Computed values

In the lab, Ca2SnO4 (Pbam) shows a volume of 13.02 Å³/atom (diffraction). We ran LAK on Ca2SnO4 in Pbam and found that its mean atomic volume is 13.3 Å³/atom.
When TaCo2 in Fd-3m (P = 6 GPa) is calculated with HISS, the density of states within about 0.2 eV of the Fermi energy is 0.612 states/eV per atom, the spin polarization near E_F is 10.79 % and the largest local spin magnetic moment μ_spin is 1.629 μ_B.
When TiAg5 in Cmmm (on the lattice of MnAg5) is calculated with r²SCAN (remark: doubtful), the density of states within about 0.2 eV of the Fermi energy is 0.535 states/eV per atom and the spin polarization near E_F is 21.55 %.
Experiment gives unstrained Ni (Fm-3m) a saturation moment per atom of 0.606 μB (extrapolated to 0 K). We ran LAK on hcp Ni in P63/mmc (+2.25% shear strain between [0001] and [1-100]) and found that its magnetic moment is 0.74 Bohr magnetons per atom.
When MnCoZn6 in Fm-3m is calculated with r²SCAN, the magnetic moment is 0.54 Bohr magnetons per atom.
When Ag3Pd2Sn in C2 (at 5 GPa) is calculated with TM, the calculated band gap E_g is 0.00 eV.
We ran TASK on AgGaSO in P1 (P1 atomic arrangement with 55% mixed pairs) (remark: doubtful: a label or description may not fit the structure that was computed) and found that its median photon energy of the optical transitions is 7.696 eV.
When Sb2NaTe4 in P3m1 is calculated with r²SCAN+rVV10, the calculated band gap E_g is 0.00 eV.
We ran r²SCAN on Na2Zn2GeSn in P-6m2 and found that its ΔH_f is -0.09 eV atom⁻¹.
When AuZn2Ga in P4/mmm is calculated with r²SCAN, the 589 nm reflectivity is 71.22 %, the index of refraction at 589 nm is 2.714, the absorption index k at 589 nm is 4.891 and the absorption index k at 193 nm is 1.825.
We ran MACE-MPA-0 (machine-learned potential) on Rb2Al2Se3S in P1 and found that its mean atomic volume is 32.1 Å³/atom.
We ran PET-OMAD-S (machine-learned potential) on La2PtAs2 in P63/mmc and found that its B_0 is 87 GPa.
We ran HSE06 on Co2Pd2Cu3 in Imm2 (uniaxial [100] strain of +1%) and found that its density of states within about 0.2 eV of the Fermi energy is 0.286 states/eV per atom, its spin polarization near E_F is -30.63 % and its largest local spin magnetic moment μ_spin is 2.415 μ_B.
We ran PBEsol on VCrO2 in R-3m (spins up-up-down) and found that its average nearest-neighbor distance is 1.918 Å.
When Li2SiSO6 in R3 is calculated with PBEsol, the mean atomic volume is 8.4 Å³/atom.
We ran PBEsol on Ti2MnRh2PdGa2 in P-4m2 and found that its ΔH_f is -0.73 eV atom⁻¹.